rev-vdW-DF2 predicts that CH3NH2* → CH3* + NH2* on the N-terminated ε-TaN(10-11) surface (remark: this method missed its lab check) has an ETS − EIS, with the adsorbed reactant as initial state of 1.63 eV and an energy of the activated complex relative to the reactant in the gas phase of -0.25 eV.

scalar-relativistic r2SCAN predicts that an isolated Be⁰–Tl⁰ atom pair (minimum-energy electronic state among those found) has a highest occupied molecular orbital energy at a separation of 1.6 Å of -4.79 eV, a highest occupied molecular orbital energy at a separation of 1.8 Å of -4.54 eV, a highest occupied molecular orbital energy at a separation of 2 Å of -4.16 eV, a highest occupied molecular orbital energy at a separation of 2.2 Å of -3.91 eV and a highest occupied molecular orbital energy at a separation of 2.4 Å of -3.71 eV.

B2GP-PLYP-D3(BJ)//ωB97X-D3(BJ) predicts that gaseous SiMe3F (name: fluorotrimethylsilane) (remark: not checked against measurements) has an ionisation energy (vertical) of 10.87 eV and an adiabatic ionization energy (AIE) of 9.80 eV.

B2GP-PLYP-D3(BJ)//ωB97X-D3(BJ) predicts that the electron-induced fragmentation of a free Ir(OH) molecule into a singly charged iridium cation, neutral OH and 2 outgoing electrons (remark: not checked against measurements; a ground state's spin is unsure) has a thermodynamic threshold (T = 0 K) of 12.12 eV.

RPBE//r2SCAN+rVV10 gives the etch step *Ga + *OH + HF(g) + H2O(g) → *Ga-F + H2O(g) + H2O(g) (HF turning OH into H2O, with H2O as the proton's relay) on (10-10)-oriented GaN with one Ga–OH bond per surface Ga and one N–H bond per surface N (cell area 0.99 nm²) (remark: not checked against measurements) a barrier height ΔE‡ above the adsorbed pre-reaction complex of 0.43 eV, a ΔE‡ measured from the separated reactants of -0.14 eV, a backward barrier from the surface-bound products of 0.26 eV and an effective barrier (largest energy rise from an earlier to a later state along the pathway, including desorption) of 0.43 eV.

transition-state theory on optB88-vdW//r2SCAN+rVV10 predicts that the reaction Ru(EtCp)2 → C14H17Ru* + H* (by C-H scission; Ru(EtCp)2 = bis(ethylcyclopentadienyl)ruthenium) at a full inhibitor layer of butanal (bound by butanal → C4H7O* + ½ H2; 6.1 per nm²), less one molecule per cell, on clean cobalt (0001) surface (1.47 nm² supercell, gas pressure 10 Pa) (remark: not checked against measurements; the reference layer relaxed to a lower form; with estimated vibrations) has an Arrhenius parameter Ea for the rate constant from the adsorbed state at 250 °C of 1.51 eV, a log10 of the surface reaction rate constant relative to the adsorbed state, k in s⁻¹, T = 250 °C of -1.5, a decadic logarithm of the reverse reaction rate constant, k in s⁻¹, at 250 °C of 9.5 and a log10 of the reactive uptake coefficient at 250 °C of -13.9.

scalar-relativistic r2SCAN predicts that an isolated K⁰–Se⁰ atom pair (lowest electronic state found, relative to the separated-atom limit) (remark: not checked against measurements) has a pair interaction energy at an interatomic distance of 0.2 Å of 11802.1 eV, a pair interaction energy at an interatomic distance of 0.25 Å of 7205.0 eV, a pair interaction energy at an interatomic distance of 0.3 Å of 4679.9 eV, a pair interaction energy at an interatomic distance of 0.35 Å of 3217.4 eV, a pair interaction energy at an interatomic distance of 0.4 Å of 2316.5 eV and a pair interaction energy at an interatomic distance of 0.45 Å of 1687.2 eV.

DFT-PBEsol predicts that the band of the Si-C stretch of CH2 bonded to C and Si (mixed with the skeletal bend at Si bonded to C, two Cl and N; 2 modes per cell) at the reacting site after the step N-H* + Si(nPr)Cl3 → N-Si(nPr)Cl2* + HCl on (0001) face of beta-Si3N4 carrying 6.0 NH2 sites and 6.0 NH sites per nm² (1.5 nm² surface cell) (remark: such values missed their lab check in r2SCAN+rVV10; the product may have lower forms) has an intensity-weighted mean harmonic frequency of 728 cm-1.

PBEsol ΔSCF on r2SCAN+rVV10 geometries predicts that a Si atom (in C3H7ClSi; bonded to C and Cl, and to O of the surface) of the adsorbed product of the step O-Si(nPr)Cl2* + H → O-Si(nPr)Cl* + HCl (earlier: Si(nPr)Cl3 binds at O-H and loses Cl as HCl) on (101) surface of α-cristobalite SiO2 with a single-silanol density of 4.9 nm⁻² (θ = 0.61 nm⁻²) (remark: not checked against measurements; the product may have lower forms) has a core-level Si 2p3/2 binding-energy shift (relative to Si bonded to C and 3 Cl in gaseous Si(nPr)Cl3) of -1.17 eV.

scalar-relativistic PBE0 predicts that an isolated Cr⁰–Ga⁰ atom pair (lowest electronic state found, relative to the separated-atom limit) (remark: not checked against measurements) has a pair interaction energy at an interatomic distance of 0.6 Å of 651.0 eV, a pair interaction energy at an interatomic distance of 0.7 Å of 381.2 eV, a pair interaction energy at an interatomic distance of 0.8 Å of 237.0 eV, a pair interaction energy at an interatomic distance of 0.9 Å of 150.8 eV, a pair interaction energy at an interatomic distance of 1 Å of 96.11 eV and a pair interaction energy at an interatomic distance of 1.1 Å of 61.66 eV.

scalar-relativistic r2SCAN gives an isolated Si⁰–Ir⁰ atom pair (lab energies for Ir on stationary Si, classical scattering off the repulsive wall of the lowest electronic state found) (remark: not checked against measurements) a nuclear stopping cross section per target atom at a projectile energy of 784 eV of 673 eV Å², a nuclear stopping cross section per target atom at a projectile energy of 2353 eV of 1280 eV Å², a nuclear stopping cross section per target atom at a projectile energy of 7844 eV of 2250 eV Å² and a nuclear stopping cross section per target atom at a projectile energy of 23532 eV of 3430 eV Å².

rev-vdW-DF2//r2SCAN+rVV10 predicts that the removal of one surface atom as HfCl4(g) on HfO2 (amorphous, initially bare) after HCl adsorption to a surface coverage of 7.5 per square nanometer (1.20 nm² supercell) (remark: not checked against measurements; a rebuilt layer, which a real surface needn't reach; an upper bound; one patch of a glass that a learned potential made) has a minimum removal energy over the sites sampled, any ligands coming from the surface of 0.93 eV.

ωB97M-V/SMD//B3LYP-D4 gives the aqueous cleavage of the Si-O bond of Si(NH2)2(OH)-OSiH3 (a cluster model of silicon oxynitride) by water (3 further explicit waters, in pure water, associative path) (remark: this method missed its lab check; probably overstates the barrier, as another protonated group would leave first) a gas-phase electronic term ΔE‡_gas of the Gibbs energy of activation at 25 °C of 9.1 kJ mol⁻¹, a contribution of implicit solvation to the free energy of activation at 25 °C of 44.0 kJ mol⁻¹, a ZPE contribution to ΔG‡ at 25 °C of 1.4 kJ mol⁻¹, a thermal enthalpy term ΔH‡_therm of the Gibbs energy of activation at 25 °C of -8.2 kJ mol⁻¹ and an entropic barrier −TΔS‡ at 25 °C of 20.6 kJ mol⁻¹.

optB88-vdW//PBE0-D3(BJ) predicts that the gas-phase reaction CH2CHNCH2 → CH2CNCH2 + H (remark: not checked against measurements) has a ΔH_298K of reaction of 382.6 kJ mol⁻¹.

ωB97M-V/SMD//B3LYP-D4 with 12 explicit outer waters plus a DLPNO-CCSD(T) correction found without them predicts that the aqueous-phase complex formation equilibrium [Ga(H2O)6]³⁺ + C2H3O2⁻ ⇄ [Ga(C2H3O2)(H2O)5]²⁺ + H2O (ligand, in any protonation state: acetate) (remark: the same calculation in ωB97M-V/SMD missed its lab check; the method's mean absolute error on like measurements is 2.3 log units; a structure keeps a stray imaginary mode) has a log K for binding at 25 °C of 5.3.

LAK on r2SCAN geometries predicts that a Ga atom (neighbours O at 1.88, 1.89, 1.90, 1.95 and 2.01 Å; nearest metal Ga at 2.83 Å; 4.64 Å from the defect) at interstitial H (charge 0; as a hydroxyl; nearest metals Ga at 2.1 Å, Ga at 2.4 Å, In at 2.7 Å, Ga at 2.7 Å and Ga at 3.3 Å) in amorphous InGaO_x (In/Ga = 1/5) (remark: not checked against measurements; a learned potential made the glass; the isotropic part lacks core polarization; this form is never the stable one in HSE06) has an isotropic average Tr(A)/3 of the ⁶⁹Ga hyperfine tensor of 97.0 MHz, a smallest-magnitude principal value of the ⁶⁹Ga hyperfine tensor of 93.0 MHz, an intermediate-magnitude principal value of the ⁶⁹Ga hyperfine tensor of 94.0 MHz and a largest-magnitude principal component of the gallium-69 hyperfine interaction of 104 MHz.

DD-PBE0 gives oxygen vacancy in amorphous In–Ga–Zn–O (In:Ga:Zn = 2:3:1) (EF = E_CBM, μ = ½E(O2)) (remark: a learned potential made the glass; not checked against measurements) a standard deviation over samples of the formation energy at the most stable site, charge +2 of 0.19 eV and a standard deviation over samples of the formation energy at the most stable site, charge 0 of 0.16 eV.

r2SCAN+rVV10 predicts that MeNHNH2 adsorbed on hydroxylated α-Al2O3(0001), with 15.3 bridging OH per nm² (0.73 intact molecules per nm²) has a distortion energy of the surface on adsorption of 0.08 eV, an adsorbate deformation energy of 0.02 eV, an interaction energy between the distorted adsorbate and distorted surface of -0.85 eV and a nonlocal dispersion contribution to the adsorption energy of -0.22 eV.

DFT (r2SCAN) gives H-segregated Mo(110)/3C-SiC(111) coincidence interface, Si-terminated (solute coverage 1 atom per 0.84 nm², 6:5 coincidence cell, 19.5° rotation, SiC strained 2.3% and 0.2%) (remark: not checked against measurements; an idealized interface, with no sites tried inside the SiC) a surface segregation energy of an interstitial solute from bulk Mo onto the Mo fracture surface (< 0 when bound) of -1.50 eV.

r2SCAN+rVV10 predicts that lone cadmium atom on a free-standing one-layer 1H-WS2 membrane with one vacant S column (two S atoms missing) (where the atom settles on the sheet) has an atoms-in-molecules (AIM) charge on Cd of 0.05 e, a Cd magnetic moment (Hirshfeld) of 0.00 μB, a total magnetisation of 0 μB, a shortest cadmium–sulfur distance of 3.80 Å and a shortest cadmium–tungsten distance of 4.17 Å.

a collision-limit estimate on PBE0-D3(BJ) predicts that the gas-phase reaction AsHMe2 → AsMe2 + H (remark: not checked against measurements) has a log10 of the upper-bound first-order rate constant (s⁻¹) in the high-pressure limit at 200 °C of -15.7, a log10 of the upper-bound first-order rate constant (s⁻¹) in the high-pressure limit at 300 °C of -10.0 and a log10 of the upper-bound first-order rate constant (s⁻¹) in the high-pressure limit at 400 °C of -6.1.

PBE0-D3(BJ)/SMD//B3LYP-D4 gives the aqueous cleavage of the Si-O bond of Si(OH)3-OSiH3 (a cluster model of SiO2) by water (1 further explicit water, in pure water, an alternative to the lowest path found, associative path) (remark: this method missed its lab check) a Gibbs energy of activation at 25 °C taken as the largest increase from the reactants or any preceding minimum of 112.3 kJ mol⁻¹.

rev-vdW-DF2 predicts that SiH3SiH2 on Ti-covered, Si-terminated TiSi2(111) (C54 phase, Ti coverage 17.6 nm⁻²) (supercell area of 1.36 nm²) (remark: an adsorbate has partly split) has a q_ads (Bader) of -1.78 e, an adsorption-induced work function shift Δφ of 0.53 eV and a harmonic ν_max of the adsorbate of 2065 cm-1.

r2SCAN+rVV10 predicts that Mo(CO)6/(2×1)-O/W(110) with half a monolayer of threefold-site O (0.88 intact molecules per nm²) (remark: not checked against measurements; at best metastable, as a reacted form is lower in r2SCAN+rVV10; a bond of the surface opens) has a ΔE_ads (negative means binding) of -1.42 eV.

When NiAl (Pm-3m) is measured, the work function is 4.8 eV (single crystal, (110) face). optB88-vdW//rev-vdW-DF2 predicts that the (100) surface of nickel monoaluminide [No. 221] (outer planes as cut: Al/Ni/Al/Ni at depths of 0.0/1.4/2.9/4.3 Å) (remark: not checked against measurements) has a work function Φ of 4.17 eV.

ωB97M-V/SMD//B3LYP-D4 predicts that the aqueous cleavage of the Nb-N bond of NbO(OH)2-NHNbO(OH)2 (a cluster model of the oxidised surface of a nitride of Nb) by OH⁻ (3 further explicit waters, etchant at 1 mol/L, hydrolysis) (remark: this method missed its lab check; includes the metal's uptake of water; the metal may hold too few waters; forms with a further bridge, which can be much lower, were left out) has a ΔG of the reactant complex vs. separated reactants (25 °C) of -122.8 kJ mol⁻¹, a Gibbs energy of the activated complex for niobium–nitrogen bond rupture minus that of the isolated reactants at 25 °C of -68.4 kJ mol⁻¹ and a G_rel of the product complex (25 °C, reference: infinitely separated reactants) of -149.0 kJ mol⁻¹.

DFT (r2SCAN) predicts that an O atom (bonded to 1 In, 1 Ga and 1 Zn; 3.97 Å from the defect) at an O vacancy holding one H (charge -1; as H on metal; the missing O was bonded to 2 Ga and 1 Zn; nearest metals Ga at 2.0 Å, Ga at 2.2 Å, In at 2.6 Å, Zn at 2.6 Å and Ga at 3.3 Å) in a-InGaZnO4 (low density, 5.24 g/cc) (remark: not checked against measurements; a learned potential made the glass; it may ionize in a larger cell; metals trap two of the electrons, and in HSE06 such forms are almost never as stable as charge +1; without the cell's charged background, about 0.2 eV higher per unit of positive charge; with the core hole its sign may differ) has an initial-state O 1s core-level binding energy shift relative to the O average in the defect-free film of -0.11 eV and an O 1s binding energy shift in the initial-state approximation, relative to the same atom without the defect of -0.09 eV.

DFT (r2SCAN) gives an O atom (bonded to 1 In, 1 Ga and 2 Zn; to 1 Ga and 2 Zn without the defect; 3.71 Å from the defect) at an O vacancy (charge +2; the missing O was bonded to 1 In, 1 Ga and 2 Zn; nearest metals Zn at 1.8 Å, In at 2.1 Å, Zn at 2.5 Å, Ga at 2.7 Å and Zn at 3.1 Å) in amorphous In-Ga-Zn oxide (In:Ga:Zn = 2:1:3) (remark: such values missed their lab check; a learned potential made the glass; includes a lasting rearrangement of the glass) a ¹⁷O quadrupole coupling C_Q (eQV_zz/h) of -2.02 MHz and an electric-field-gradient (EFG) asymmetry η of 0.63.

hybrid DFT (HSE06) predicts that O-site P in t-zirconium(IV) oxide (remark: not checked against measurements) has a highest thermodynamically stable charge state of 7 e and a minimum stable charge state of -1 e.

RPBE on rescaled r2SCAN geometries predicts that nitrogen trapped by the aluminum vacancy in Al3Ru2 [No. 139] (lowest-energy Al site) (remark: not checked against measurements) has a log10 of the vacancy concentration per host atom required to trap 50% of the N at 100 °C of -10.2, a log10 of the vacancy concentration per host atom required to trap 50% of the N at 400 °C of -5.9 and a log10 of the vacancy concentration per host atom required to trap 50% of the N at 800 °C of -3.9.

r2SCAN+rVV10 gives the etch step (*Ge)GeCl3 + Cl(g) → *Ge• + GeCl4(g) (Cl• breaking the last Ge-Ge back bond; once the site has reacted with 2 Cl2) on Si0.5Ge0.5(100)-(2×1), with one Cl on each dimer atom (one Ge at the site starts with bonds of 2.17, 2.17 and 2.18 Å to Cl and 2.57 Å to another Ge, simulation cell of 1.22 nm²) (remark: not checked against measurements; includes the strain of a crowded layer; one random arrangement of the alloy; without the halogen atom's spin-orbit coupling) an adsorption energy E_ads prior to reaction, with negative values for exothermic adsorption of -0.37 eV, an energy of the separated products relative to the separated reactants of -3.31 eV and a reaction energy from the separated reactants to the adsorbed products, before desorption of -3.66 eV.

DFT-PBEsol predicts that Al-doped rutile TiO2 with 1 Al replacing Ti and 1 interstitial H per 8 formula units (lowest-energy config. found, film: (110), biaxial strain: +2%, SG P1, axes: ideal rutile with a ≤ b, single domain, const. strain, T = 0 K) (remark: the same calculation in r2SCAN+rVV10 missed its lab check; the cell is polar, so this may be a frozen ferroelectric's response; undoped rutile TiO2 comes out much too soft) has an average static dielectric constant of 136, an out-of-plane static κ of 104, an εs along a of 95.0, a static εr along b of 105 and a total (ionic + electronic) dielectric constant in the c direction of 207.